Ni4Mg3Si4N3 in I4/mmm, No. 139; DFT (r2SCAN); shear modulus 63 GPa; Young's modulus 166 GPa
Al24HgCa15O52 in R3m, No. 160; hybrid DFT (HSE06); calculated band gap with spin-orbit coupling 4.81 eV
TaTi3C2N2 in R-3m, No. 166; DFT (r2SCAN); volume 10.1 Å³ per atom
Sr2BeO3 in Cmce; hybrid DFT (HSE06); calculated band gap 5.50 eV
Ni3Mo2Si Laves phase; DFT (r2SCAN); volume 12.0 Å³ per atom
chalcopyrite CdSnP2 in I-42d; evGW0 from r2SCAN; least direct gap by evGW0 1.18 eV [observed: band gap 1.16 eV (300 K, reflectance spectra)]
Tb3Se2 in R-3m, No. 166, neutral vacancy on the selenium sublattice (VSe); r2SCAN+rVV10 (remark: 4f moments left out); change of the net moment by a vacancy -0.31 μB
ilmenite NiTiO3 in R-3; DFT (r2SCAN); volume 10.0 Å³ per atom [observed: volume 10.11 Å³/atom (diffraction)]
SnMg2S4 in Pnma, No. 62; r2SCAN+rVV10; energy of formation -1.18 eV per atom
Sc2S3 in Fddd, No. 70, palladium-for-scandium substitution (PdSc); the study of a defect (r2SCAN, against HSE06's band edges); defect's formation energy in mid-gap, under the growth that favours it 1.10 eV
Cd2CaO3 in P-3m1, No. 164; DFT (r2SCAN); elongation of the equilibrium shape 1; flatness of the equilibrium shape 1.02; share of the equilibrium shape on its main form of face 100 %; mean surface energy of the equilibrium shape 0.75 J/m²; formation energy of a 5 nm particle -1.832 eV per atom; sphericity of the equilibrium shape 0.81
TiCrTe4 in C2/m, No. 12; r2SCAN+rVV10 (remark: the magnetic order is undecided); net moment 0.44 μB per atom
BiLa3O6 in R-3, No. 148; r2SCANh; volume 18.0 Å³ per atom
Bi2OSe2 in P4/nmm; r2SCAN+rVV10; energy of formation -0.74 eV per atom
RuNb4(20-1) surface in C2/m, No. 12; DFT (r2SCAN); surface energy 2.63 J/m²
HgN3 in P21/c, (12-1) surface; r2SCAN+rVV10; surface energy 0.30 J/m²
GaSi3C3N in Pm, No. 6; hybrid DFT (HSE06); calculated least direct gap 4.22 eV
GaMg2CuS4 in I-42m, No. 121; HSEsol; volume 20.3 Å³ per atom
Ba2Hg in I4/mmm; r2SCAN+rVV10; shear modulus 9 GPa; Young's modulus 24 GPa
HgMgLi2 in F-43m, No. 216; DFT (r2SCAN); shear modulus 19 GPa; Young's modulus 48 GPa
Bi3O4Cl in C2/c, No. 15; hybrid DFT (HSE06); complexity factor of the electrons in HSE06 1; electron mass in HSE06, in the lightest direction 0.36 mₑ; electron mass in HSE06, in the heaviest direction 0.70 mₑ; least vertical distance from the electrons' band to the next, near its edge, in HSE06 0.34 eV; assured complexity factor of the electrons in HSE06 1; assured density-of-states mass of the electrons in HSE06 0.44 mₑ
orthorhombic perovskite NbSrO3(111) surface; r2SCAN+rVV10; surface energy 1.71 J/m²
ilmenite CdSnO3 in R-3; hybrid DFT (HSE06); calculated band gap 2.84 eV [observed: band gap 3.07 eV (ilmenite)]
Sn3BaS4 in Pm, No. 6; a learned potential, on slabs that it relaxed and DFT didn't; mean surface energy of the equilibrium shape, from slabs that a learned potential relaxed and DFT didn't 0.522 J/m²; share of the equilibrium shape on its main form of face, from slabs that a learned potential relaxed and DFT didn't 28 %; flatness of the equilibrium shape, from slabs that a learned potential relaxed and DFT didn't 1; elongation of the equilibrium shape, from slabs that a learned potential relaxed and DFT didn't 1.28; sphericity of the equilibrium shape, from slabs that a learned potential relaxed and DFT didn't 0.93